1. BiSbSeTe2 in R3m, sheet, 3 layers: revPBE+D3(BJ) theoretical smallest direct gap 0.361 eV
2. V2MnCoSb2 in No. 160: HSE06 hybrid DFT theoretical smallest direct gap 1.131 eV
3. TiGeO4 in No. 65: B3LYP theoretical smallest direct gap 3.205 eV
4. BAs in No. 187, two-dimensional crystal, 2-layer-thick film: HSE06@PBE theoretical smallest direct gap 1.135 eV; vs experimental value: bulk BAs (F-43m): smallest direct gap = 4.12 eV (298 K, ellipsometry)
5. (110)-oriented NaSi2N3 surface in No. 36, t_film = 4.8 Å: HSE06@PBE theoretical smallest direct gap 4.238 eV
6. NaLiNb2Br12 in Pc: HSE06@PBE theoretical smallest direct gap 2.832 eV
7. (001)-oriented B1 ZnO surface, t_film = 13.0 Å: PBE+D3 theoretical smallest direct gap 1.960 eV; vs experimental value: bulk ZnO (P63mc): band gap = 3.37 eV (powder, 10 K, photoluminescence)
8. rutile SnO2 in P42/mnm: HSE06 hybrid DFT theoretical smallest direct gap 2.401 eV; vs experimental value: band gap = 3.6 eV (0 K)
9. (11-20)-oriented NaBeAs surface in No. 194, t_film = 7.6 Å: HSEsol theoretical smallest direct gap 2.301 eV
10. LiI, (110) film, about 11 Å thick, with H for the outermost I: HSE06@PBE theoretical smallest direct gap 3.491 eV
11. (11-20)-oriented ordered In0.2Ga0.2Al0.6As surface in No. 160, t_film = 8.2 Å: PW91 theoretical smallest direct gap 1.493 eV
12. BaCP2 in No. 166: DFT-LDA theoretical smallest direct gap 0.644 eV
13. Ge2BiSb3Te8 in No. 6, two-dimensional crystal, 1-layer: rev-vdW-DF2 theoretical smallest direct gap 0.565 eV
14. MgCdZnTe3 in P3m1, (11-20) surface, 9.1 Å film: PBEsol+D3 theoretical smallest direct gap 1.756 eV
15. monoclinic GeAs in C2/m, sheet, 2 layers: r2SCAN+D3(BJ) theoretical smallest direct gap 1.357 eV; vs experimental value: bulk GeAs (monoclinic layered, C2/m): band gap = 0.8 eV (single crystal, 77 K, scanning tunnelling spectroscopy)
16. InGaS2 in Pmn21: HSEsol theoretical smallest direct gap 2.558 eV